Simulation summary

When rubidium calcium trichloride (RbCaCl3) in P4/mbm, No. 127 is calculated with WC, the theoretical Eg is 5.41 eV.
When the (110) surface plane of RuPdAs (ruthenium palladium arsenide) in F-43m, No. 216 (6.1 Å thick film) is calculated with LDA, the work function Φ is 5.13 eV.
When rutile tin(IV) oxide is calculated with HSE, the theoretical largest energy gap near the Fermi level is 2.845 eV and the theoretical HOMO-LUMO energy gap ΔEHL is 2.845 eV. As measured, it has a band gap of 3.7 eV (n-type).
When CoAgCu4 intermetallic in P4mm, No. 99 is calculated with HSE (remark: doubtful: the run may have ended in a false, metastable or unconverged electronic or spin state), the largest local spin magnetic moment μ_spin is 2.224 μB.
When CaZnGa3 intermetallic in I-4m2, No. 119 is calculated with r²SCAN, the lattice parameter a is 4.180 Å and the cell parameter along the c axis is 10.91 Å.
We ran r²SCAN+D3(BJ) on an atomically thin sheet of ThOI2 in R3m, No. 160 (2L) and found that its theoretical Eg is 1.93 eV.
We ran r²SCAN on Sc4GeS3 in I4/mmm, No. 139 and found that its mean atomic volume is 18.5 Å3/atom.
We ran r²SCAN on K2LaRuO6 in Fm-3m and found that its lattice parameter a is 8.488 Å.
We ran GGA-PBEsol on the (11-20) surface of Li2Ba2PSb in P-6m2 (7.0 Å film) and found that its theoretical Eg is 0.40 eV.
We ran HISS on Pb4CdS5 (lead cadmium sulfide) in Immm, No. 71 and found that its theoretical Eg is 1.22 eV.
We ran r²SCAN on InGa5Al2N4P4 in P1 and found that its theoretical Eg is 0.00 eV.
We ran revPBE0 on Cd substituting for Ge in orthorhombic CuGeO3 in Pmma (1 in 6) (remark: not the ground state; doubtful) and found that its theoretical largest energy gap near the Fermi level is 2.628 eV. Experiment gives undoped CuGeO3 (orthorhombic chain germanate, Pmma) a band gap of 3.5 eV (optical absorption).
We ran HISS on the (110) surface of Sr2Sc2O5 in C2/m (7.7 Å film) and found that its theoretical direct band gap is 4.553 eV.
We ran r²SCAN+D3(BJ) on Vac_Cu^{0} in bandylite (H4CuBO4Cl) (44-atom simulation cell, with respect to the elemental phases) and found that its formation energy is 3.77 eV.
When the (001) surface plane of PtBiSb (platinum bismuth antimonide) in P213, No. 198 (9.9 Å thick film) is calculated with GGA-PBEsol, the work function Φ is 4.44 eV.
When HMnCl3 in P-1, No. 2 is calculated with LDA (remark: not the ground state; doubtful), the effective mass of electrons is 2.55 mₑ.